Calculated properties

GdPdPb (P-62m)
functional: GGA-PBE
maximum local magnetic moment: 6.96 Bohr magnetons
μ_0M_s: 0.00 T
spin polarization ratio at the Fermi energy (absolute value): 0.0 %
E(lowest non-FM order) − E(FM): -2 meV per magnetic atom

Zr₅Cu₃ (P6₃/mcm)
functional: r²SCAN
maximum local magnetic moment: 0.19 Bohr magnetons
μ_0M_s: 0.11 T
spin polarization ratio at the Fermi energy (absolute value): 7 %
E(lowest non-FM order) − E(FM): 4 meV per magnetic atom

Al3VO6 (R32)
functional: r2SCAN+U
maximum local magnetic moment: 1.53 Bohr magnetons
μ_0M_s: 0.00 T
E(lowest non-FM order) − E(FM): -2 meV per magnetic atom

manganese trihydroxide (P2₁2₁2₁)
functional: r2SCAN+U+rVV10
maximum local magnetic moment: 3.38 Bohr magnetons
μ_0M_s: 0.88 T
E(lowest non-FM order) − E(FM): 4 meV per magnetic atom

MnFeO2 (Fdd2)
functional: r2SCAN+U
maximum local magnetic moment: 3.97 Bohr magnetons
μ_0M_s: 0.00 T
E(lowest non-FM order) − E(FM): -150.2 meV per magnetic atom

U₃Ni₆Si₂ (Im3̄m)
functional: r²SCAN
remark: the magnetic order is undecided
maximum local magnetic moment: 1.71 Bohr magnetons
μ_0M_s: 0.00 T
spin polarization ratio at the Fermi energy (absolute value): 0.0 %
E(lowest non-FM order) − E(FM): -26 meV per magnetic atom

Y₂In (P6₃/mmc)
functional: GGA-PBE
maximum local magnetic moment: 0.16 Bohr magnetons
μ_0M_s: 0.06 T
spin polarization ratio at the Fermi energy (absolute value): 38 %
E(lowest non-FM order) − E(FM): 2 meV per magnetic atom

LiRh₃NbO₈ (R3̄m)
functional: r²SCAN
remark: the magnetic order is undecided
maximum local magnetic moment: 0.17 Bohr magnetons
μ_0M_s: 0.08 T
spin polarization ratio at the Fermi energy (absolute value): 81 %
E(lowest non-FM order) − E(FM): 0.0 meV per magnetic atom

RbY₄Se₄ (I4/mmm)
functional: r²SCAN
maximum local magnetic moment: 0.05 Bohr magnetons
μ_0M_s: 0.03 T
spin polarization ratio at the Fermi energy (absolute value): 15 %

molybdenum dichloride (C2/m)
functional: r2SCAN+U+rVV10
maximum local magnetic moment: 2.53 Bohr magnetons
μ_0M_s: 0.00 T

Sr₂GeTcO₆ (P4/mmm)
functional: r²SCAN
maximum local magnetic moment: 1.41 Bohr magnetons
μ_0M_s: 0.00 T
spin polarization ratio at the Fermi energy (absolute value): 0.0 %
E(lowest non-FM order) − E(FM): -526 meV per magnetic atom

YCo₆ (Pnnm)
functional: r²SCAN
maximum local magnetic moment: 1.97 Bohr magnetons
μ_0M_s: 1.25 T
spin polarization ratio at the Fermi energy (absolute value): 31 %
E(lowest non-FM order) − E(FM): 145 meV per magnetic atom

TlCrO₂ (P2₁/m)
functional: r2SCAN+rVV10
maximum local magnetic moment: 2.36 Bohr magnetons
μ_0M_s: 0.00 T
E(lowest non-FM order) − E(FM): -46.4 meV per magnetic atom

sodium tetrachloroferrate(III) (P2₁2₁2₁)
functional: r2SCAN+U
maximum local magnetic moment: 3.91 Bohr magnetons
μ_0M_s: 0.00 T
E(lowest non-FM order) − E(FM): -3 meV per magnetic atom

SrPbVI₆ (R3)
functional: GGA-PBE
maximum local magnetic moment: 2.63 Bohr magnetons
μ_0M_s: 0.08 T
E(lowest non-FM order) − E(FM): 0.0 meV per magnetic atom

KBaTiOsO₆ (P4/nmm)
functional: r2SCAN+U
maximum local magnetic moment: 1.19 Bohr magnetons
μ_0M_s: 0.00 T
E(lowest non-FM order) − E(FM): -155 meV per magnetic atom

YCr₄Ti₃O₁₂ (R3̄)
functional: r2SCAN+U
maximum local magnetic moment: 3.08 Bohr magnetons
μ_0M_s: 0.84 T
E(lowest non-FM order) − E(FM): 2 meV per magnetic atom

SrCaMnN₃ (Cc)
functional: r²SCAN
maximum local magnetic moment: 1.26 Bohr magnetons
μ_0M_s: 0.00 T
E(lowest non-FM order) − E(FM): -36 meV per magnetic atom

Gd₂O (R3̄m)
functional: r²SCAN
maximum local magnetic moment: 7.17 Bohr magnetons
μ_0M_s: 0.00 T
E(lowest non-FM order) − E(FM): -144.1 meV per magnetic atom

MnHf₂O₆ (P4₂/mnm)
functional: GGA-PBE
maximum local magnetic moment: 2.44 Bohr magnetons
μ_0M_s: 0.00 T
E(lowest non-FM order) − E(FM): -7 meV per magnetic atom

ThMnAsN (P4/nmm)
functional: r²SCAN
maximum local magnetic moment: 3.89 Bohr magnetons
μ_0M_s: 0.00 T
E(lowest non-FM order) − E(FM): -473 meV per magnetic atom

CmNiOs (Imma)
functional: r²SCAN
maximum local magnetic moment: 6.82 Bohr magnetons
μ_0M_s: 1.56 T
spin polarization ratio at the Fermi energy (absolute value): 17 %
E(lowest non-FM order) − E(FM): 9 meV per magnetic atom

MnOsSi (Pnma)
functional: r²SCAN
maximum local magnetic moment: 3.75 Bohr magnetons
μ_0M_s: 0.00 T
spin polarization ratio at the Fermi energy (absolute value): 0.0 %
E(lowest non-FM order) − E(FM): -103 meV per magnetic atom

B19 TiAu (Pmma)
functional: r²SCAN
maximum local magnetic moment: 0.97 Bohr magnetons
μ_0M_s: 0.00 T
spin polarization ratio at the Fermi energy (absolute value): 0.0 %
E(lowest non-FM order) − E(FM): -10 meV per magnetic atom
experiment: ordered moment 0.15 μB (orthorhombic Pmma, for Ti, neutron diffraction)

BaSrMn₃As₄ (Amm2)
functional: r²SCAN
maximum local magnetic moment: 3.94 Bohr magnetons
μ_0M_s: 0.00 T
E(lowest non-FM order) − E(FM): -444 meV per magnetic atom

PaNiC2 (P4/nmm)
functional: r²SCAN
maximum local magnetic moment: 0.59 Bohr magnetons
μ_0M_s: 0.00 T
spin polarization ratio at the Fermi energy (absolute value): 0.0 %
E(lowest non-FM order) − E(FM): -6.6 meV per magnetic atom

EuAl₂H₈ (I4̄)
functional: r²SCAN
maximum local magnetic moment: 6.67 Bohr magnetons
μ_0M_s: 0.59 T
E(lowest non-FM order) − E(FM): 1 meV per magnetic atom

Ba3Cr4Mn2As6 (Immm)
functional: GGA-PBE
maximum local magnetic moment: 3.19 Bohr magnetons
μ_0M_s: 0.00 T
spin polarization ratio at the Fermi energy (absolute value): 0.0 %
E(lowest non-FM order) − E(FM): -146 meV per magnetic atom

Rb₂NbBr₄F₂ (C2/m)
functional: r2SCAN+rVV10
maximum local magnetic moment: 0.41 Bohr magnetons
μ_0M_s: 0.00 T
E(lowest non-FM order) − E(FM): -5 meV per magnetic atom

CsAgFe2Te4 (P2)
functional: r2SCAN+rVV10
maximum local magnetic moment: 3.40 Bohr magnetons
μ_0M_s: 0.00 T
E(lowest non-FM order) − E(FM): -302 meV per magnetic atom

Sr₄Fe₄O₁₁ (Pmmm)
functional: r²SCAN
remark: the magnetic order is undecided
maximum local magnetic moment: 3.33 Bohr magnetons
μ_0M_s: 0.38 T
spin polarization ratio at the Fermi energy (absolute value): 9 %
E(lowest non-FM order) − E(FM): -1.7 meV per magnetic atom
experiment: Sr4Fe4O11 (Cmmm): ordered moment 3.55 μB (for Fe, the largest, as the other Fe site stays paramagnetic)

Os₃C₅O₅Br₇ (P1)
functional: r2SCAN+rVV10
remark: the magnetic order is undecided
maximum local magnetic moment: 0.38 Bohr magnetons
μ_0M_s: 0.00 T
E(lowest non-FM order) − E(FM): 0.0 meV per magnetic atom